Task: estimate the DFT-PBE result for ZrSiC$_{2}$ (R3m) (under biaxial strain of +4.5% in the (0001) plane, other dimensions fixed).
Answer: lowest optical phonon at the zone centre (negative if imaginary) 153.2 cm⁻¹

Q: What does DFT-PBE give for CaF2-type CoSi$_{2}$ (at 12 GPa)?
A: The volume is 12.1 Å³/atom.
As measured, CoSi2 (Fm-3m) at ambient pressure has a volume of 12.87 Å³/atom (diffraction).

Task: estimate the DFT-PBEsol result for Ge$_{2}$N$_{2}$O (Cmc2$_{1}$) (keeping the Ti$_{2}$N$_{2}$O lattice).
Answer: calculated band gap 1.17 eV

Q: What does DFT (LDA) give for Na$_{3}$SbSeS$_{3}$ (R3m) (-2.25% (0001) biaxial strain) (remark: doubtful)?
A: The mean electron effective mass is 0.76 m_e.

Q: What does PET-OMAD-S+D3(BJ) (machine-learned potential) give for In$_{2}$SeS (P-3m1) (-1.5% (0001) biaxial strain)?
A: The lowest optical phonon at the zone centre (negative if imaginary) is 22.58 cm⁻¹.

Q: What does rev-vdW-DF2 give for Ga$_{4}$TeSe$_{2}$S (Cm) (-2.4% (001) biaxial strain)?
A: The volume is 23.4 Å³/atom.

Task: estimate the DFT-r2SCAN result for LiHS (Ama2).
Answer: density 1.421 g/cm³, mean distance to the nearest neighbour 1.721 Å, lattice constant a 6.085 Å, lattice constant b 5.520 Å, lattice constant c 5.568 Å and shortest distance from Li to another atom 2.478 Å
In experiments on LiHS (Ama2), a = 6.157, b = 5.618, c = 5.515 Å (diffraction, on the paper's own axes). In experiments on LiHS (P42/mmc), the density is 1.38 g/cm³.

Q: What does GW (G₀W₀@PBEsol) give for Sn3SiO8 (Cmmm)?
A: The calculated smallest direct gap is 2.983 eV.

Task: estimate the GW (G₀W₀@PBE) result for rutile GeO$_{2}$ (-1.2% (001) biaxial strain).
Answer: calculated band gap 3.80 eV
Measurements on unstrained GeO2 (rutile, P42/mnm) find a band gap of 4.68 eV (10 K, optical absorption).

Q: What does DFT-r2SCAN give for a free-standing 2D crystal of Bi$_{3}$SbTe$_{6}$ (uniaxially strained by +1% along a shortest lattice vector)?
A: The transverse strain in the plane is -0.215 %.

Q: What does DFT-PBEsol give for Ga2NP (P3m1) (on the lattice of Al2NP)?
A: The density of states within about 0.2 eV of the Fermi level is 0.082 states/eV per atom.

Q: What does SevenNet-l3i5+D3(BJ) (machine-learned potential) give for ZnInGaO$_{4}$ (R3m)?
A: The lowest optical phonon at the zone centre (negative if imaginary) is 83.81 cm⁻¹.

Q: What does mBJ give for Mg$_{2}$SnGeN$_{4}$ (Pc) (+1% (001) biaxial strain)?
A: The hole mass (harmonic mean over directions) is 0.783 m_e.

Q: What does GW (G₀W₀@PBE) give for cubic perovskite CsCaCl3 (Pm-3m)?
A: The calculated band gap is 7.78 eV.

Q: What does rigid-ion Morse (force field) give for akimotoite (MgSiO3) (R-3) (+3% biaxial strain in the (0001) plane, other dimensions held)?
A: The energy relative to the unstrained cell is 23.05 meV/atom and the mean in-plane stress, positive in tension is 11.78 GPa.

Task: estimate the DFT-r2SCAN result for CoNi$_{3}$Ge$_{2}$Si$_{2}$ (Pm).
Answer: density of states within about 0.2 eV of the Fermi level 0.287 states/eV per atom